Simulation summary

According to HSE06, TiNH (F-43m, cubic) has a lattice constant a of 4.636 Å, a density of 4.191 g/cm³, a mean distance to the nearest neighbour of 2.008 Å, a shortest distance from Ti to its first shell of neighbours of 2.008 Å and a longest distance from Ti to its first shell of neighbours of 2.008 Å.
According to r²SCAN, In2Si2O7 (C2/m, monoclinic) (-0.8% uniaxial strain parallel to [010]) has a lattice constant a of 6.659 Å, a lattice constant b of 8.565 Å, a lattice constant c of 4.726 Å, a density of 5.024 g/cm³, a mean distance to the nearest neighbour of 1.714 Å and a shortest distance from In to its first shell of neighbours of 2.119 Å. In the lab, In2Si2O7 (C2/m) shows a = 6.626, b = 8.604, c = 4.707 Å (single crystal, 300 K, single-crystal X-ray diffraction, on the paper's own axes). In the lab, unstrained In2Si2O7 (C2/m) shows a density of 5112 kg/m³, or 5.112 g/cm³.
According to r²SCAN, Ga4NP2Sb (Pmm2) has a lattice constant a of 3.802 Å, a lattice constant b of 3.831 Å, a lattice constant c of 10.72 Å, a density of 5.067 g/cm³ and a mean distance to the nearest neighbour of 2.284 Å.
At the r²SCAN level, MgCdSSe (Pmm2) (-0.8% biaxial strain in the (010) plane) shows a lattice constant a of 4.139 Å, a lattice constant b of 4.226 Å, a lattice constant c of 5.821 Å, a density of 4.040 g/cm³, a mean distance to the nearest neighbour of 2.505 Å and a shortest distance from Mg to its first shell of neighbours of 2.453 Å.
According to r²SCAN, Ti5Al2 (C2/m) (at 12 GPa) has a lattice constant a of 9.083 Å, a lattice constant b of 3.775 Å, a lattice constant c of 6.246 Å, a density of 4.579 g/cm³, a mean distance to the nearest neighbour of 2.721 Å and a shortest distance from Al to its first shell of neighbours of 2.730 Å.
At the r²SCAN level, Li3ClBr2 (Imm2) shows a lattice constant a of 4.050 Å, a lattice constant b of 12.16 Å, a lattice constant c of 5.703 Å, a density of 2.556 g/cm³, a mean distance to the nearest neighbour of 2.425 Å and a mean distance from Br to its 4 nearest neighbours of 2.526 Å.
At the PBEsol level, Sn3Ge4S3Se4 (R3m) shows a lattice constant a of 3.962 Å, a lattice constant c of 69.48 Å, a density of 5.583 g/cm³ and a mean distance to the nearest neighbour of 2.741 Å.
According to r²SCAN, GeSe2 (I-42d, tetragonal) (-1.5% (110) biaxial strain) has a lattice constant a of 5.962 Å, a lattice constant c of 9.387 Å, a density of 4.592 g/cm³, a mean distance to the nearest neighbour of 2.367 Å, a shortest distance from Ge to its first shell of neighbours of 2.367 Å and a longest distance from Ge to its first shell of neighbours of 2.369 Å. When unstrained GeSe2 (I-42d) is measured, a = 5.731, c = 9.691 Å (powder X-ray diffraction). When unstrained GeSe2 (amorphous) is measured, the density is 4.16 g/cm³ (293 K).
According to r²SCAN, KNbO3 (P4mm) has a lattice constant a of 3.975 Å, a lattice constant c of 4.107 Å, a density of 4.605 g/cm³ and a mean distance to the nearest neighbour of 2.092 Å. Experimentally, it has a = 3.996, c = 4.063 Å (diffraction). Experimentally, KNbO3 (orthorhombic, Amm2) has a density of 4.621 g/cm³ (single crystal).
At the r²SCAN level, ordered YSc0.5In0.5N2 (I4/mmm, tetragonal) (under 6 GPa) shows a lattice constant a of 4.703 Å, a lattice constant c of 9.439 Å, a density of 6.262 g/cm³, a mean distance to the nearest neighbour of 2.305 Å, a shortest distance from N to its first shell of neighbours of 2.226 Å and a longest distance from N to its first shell of neighbours of 2.493 Å.
At the r²SCAN level, ordered Sc0.4In0.4Al0.2N (R3m, rhombohedral) shows a lattice constant a of 3.180 Å, a lattice constant c of 38.59 Å, a density of 6.140 g/cm³ and a mean distance to the nearest neighbour of 2.216 Å.
According to r²SCAN, LiZnPO4 (I-4, tetragonal) has a lattice constant a of 4.719 Å, a lattice constant c of 7.411 Å, a density of 3.366 g/cm³, a mean distance to the nearest neighbour of 1.666 Å, a shortest distance from Li to its first shell of neighbours of 1.986 Å and a longest distance from Li to its first shell of neighbours of 1.986 Å.
At the HSE06 level, β-cristobalite SiO2 (I-42d, tetragonal) shows a lattice constant a of 5.017 Å, a lattice constant c of 7.326 Å, a density of 2.164 g/cm³, a mean distance to the nearest neighbour of 1.610 Å, a shortest distance from O to its first shell of neighbours of 1.610 Å and a longest distance from O to its first shell of neighbours of 1.610 Å. As measured, it has a = 5.07, c = 7.17 Å (β-cristobalite). As measured, SiO2 (hexagonal) has a density of 2650 kg/m³ (298 K).
According to r²SCAN, In2AlNAs2 (I-4m2) (-0.5% biaxial strain in the (001) plane) has a lattice constant a of 3.942 Å, a lattice constant c of 16.75 Å, a density of 5.365 g/cm³, a mean distance to the nearest neighbour of 2.341 Å, a shortest distance from N to its first shell of neighbours of 2.255 Å and a longest distance from N to its first shell of neighbours of 2.255 Å.
At the r²SCAN level, ScAlN2 (R-3m) (at 8 GPa) shows a lattice constant a of 3.008 Å, a lattice constant c of 14.62 Å, a density of 4.348 g/cm³, a mean distance to the nearest neighbour of 2.093 Å, a shortest distance from N to its first shell of neighbours of 2.063 Å and a longest distance from N to its first shell of neighbours of 2.183 Å.
According to r²SCAN, Ru2Ni (P-3m1) (+1.6% biaxial strain in the (0001) plane) has a lattice constant a of 2.684 Å, a lattice constant c of 6.267 Å, a density of 11.07 g/cm³, a mean distance to the nearest neighbour of 2.599 Å, a shortest distance from Ru to its first shell of neighbours of 2.596 Å and a longest distance from Ru to its first shell of neighbours of 2.684 Å.
At the r²SCAN level, BaCu2GeS3Se (P1, triclinic) (-1% (100) biaxial strain) shows a lattice constant a of 6.174 Å, a lattice constant b of 6.202 Å, a lattice constant c of 6.226 Å, a density of 4.670 g/cm³, a mean distance to the nearest neighbour of 2.375 Å and a shortest distance from S to its first shell of neighbours of 2.218 Å.
According to r²SCAN, ordered Hf0.5Zr0.5TaGe (I4mm, tetragonal) has a lattice constant a of 3.864 Å, a lattice constant c of 14.81 Å, a density of 11.67 g/cm³, a mean distance to the nearest neighbour of 2.768 Å, a shortest distance from Ge to its first shell of neighbours of 2.775 Å and a longest distance from Ge to its first shell of neighbours of 2.802 Å.
According to r²SCAN, Na2ThP2 (P-3m1, trigonal) has a lattice constant a of 4.386 Å, a lattice constant c of 7.377 Å, a density of 4.593 g/cm³ and a mean distance to the nearest neighbour of 2.860 Å.
At the r²SCAN level, La2Pd2PBiO2 (P4mm, tetragonal) (under 2.5 GPa) shows a lattice constant a of 4.218 Å, a lattice constant c of 8.625 Å, a density of 8.254 g/cm³, a mean distance to the nearest neighbour of 2.422 Å, a shortest distance from La to its first shell of neighbours of 2.371 Å and a longest distance from La to its first shell of neighbours of 2.424 Å.
At the r²SCAN level, NaInSe2 (R3m) shows a lattice constant a of 3.973 Å, a lattice constant c of 21.49 Å, a density of 5.015 g/cm³ and a mean distance to the nearest neighbour of 2.839 Å.
According to r²SCAN, MnIr4 (I4/m) (remark: not the ground state) has a lattice constant a of 6.043 Å, a lattice constant c of 3.848 Å, a density of 19.47 g/cm³, a mean distance to the nearest neighbour of 2.680 Å and a mean distance from Mn to its 12 nearest neighbours of 2.712 Å.
At the r²SCAN level, wolframite-type ScNbO4 (P2/c, monoclinic) (+1% (001) biaxial strain) shows a lattice constant a of 4.870 Å, a lattice constant b of 5.745 Å, a lattice constant c of 5.049 Å, a density of 4.747 g/cm³, a mean distance to the nearest neighbour of 1.945 Å and a shortest distance from Sc to its first shell of neighbours of 2.069 Å.
At the r²SCAN level, LaPdZn2Si (Imm2) shows a lattice constant a of 4.265 Å, a lattice constant b of 4.336 Å, a lattice constant c of 10.17 Å, a density of 7.133 g/cm³ and a mean distance to the nearest neighbour of 2.615 Å.
At the r²SCAN level, Ba2Cu2Cd2S5 (C2/m) (+1% uniaxial strain along [001]) shows a lattice constant a of 14.72 Å, a lattice constant b of 4.097 Å, a lattice constant c of 9.298 Å, a density of 5.103 g/cm³, a mean distance to the nearest neighbour of 2.527 Å and a shortest distance from Cu to its first shell of neighbours of 2.284 Å.
According to r²SCAN, ordered Si0.5Ge0.125Sn0.375 (Pmm2, orthorhombic) (under 1 GPa) has a lattice constant a of 4.150 Å, a lattice constant b of 8.210 Å, a lattice constant c of 5.901 Å, a density of 4.469 g/cm³, a mean distance to the nearest neighbour of 2.477 Å and a shortest distance from Ge to its first shell of neighbours of 2.454 Å.
According to r²SCAN+rVV10, 3R graphite (C) has a lattice constant a of 2.455 Å, a lattice constant c of 10.03 Å, a density of 2.286 g/cm³, a mean distance to the nearest neighbour of 1.418 Å, a shortest distance from C to its first shell of neighbours of 1.418 Å and a longest distance from C to its first shell of neighbours of 1.418 Å. As measured, it has a = 2.46, c = 10.1 Å (graphite, rhombohedral (β), hexagonal axes). As measured, C (hexagonal diamond, P63/mmc) has a density of 3.51 g/cm³ (theoretical density).
According to r²SCAN, MgNaAgSnS4 (I-4, tetragonal) (+1.6% uniaxial strain parallel to [001]) has a lattice constant a of 5.937 Å, a lattice constant c of 11.34 Å, a density of 3.342 g/cm³, a mean distance to the nearest neighbour of 2.474 Å, a shortest distance from S to its first shell of neighbours of 2.411 Å and a longest distance from S to its first shell of neighbours of 2.685 Å.
According to r²SCAN, trigonal Li2ZrF6 has a lattice constant a of 4.951 Å, a lattice constant c of 4.641 Å, a density of 3.692 g/cm³ and a mean distance to the nearest neighbour of 2.007 Å. Measurements on it find a = 4.98, c = 4.66 Å.
According to r²SCAN, ZnMn2SnO6 (R3) has a lattice constant a of 5.157 Å, a lattice constant c of 14.02 Å, a density of 6.016 g/cm³ and a mean distance to the nearest neighbour of 1.974 Å.
According to r²SCAN, Tl2ZrF6 (P-3m1, trigonal) (+2% (0001) biaxial strain) has a lattice constant a of 6.242 Å, a lattice constant c of 4.714 Å, a density of 6.410 g/cm³, a mean distance to the nearest neighbour of 2.190 Å, a shortest distance from F to its first shell of neighbours of 2.020 Å and a longest distance from F to its first shell of neighbours of 2.020 Å.
At the r²SCAN level, wurtzite-stannite Ag2ZnSiS4 (-1% (001) biaxial strain) shows a lattice constant a of 7.250 Å, a lattice constant b of 6.974 Å, a lattice constant c of 6.494 Å, a density of 4.425 g/cm³, a mean distance to the nearest neighbour of 2.247 Å and a shortest distance from S to its first shell of neighbours of 2.118 Å. Measurements on unstrained Ag2ZnSiS4 (monoclinic, Pc) find a density of 4.366 g/cm³ (calculated from X-ray cell).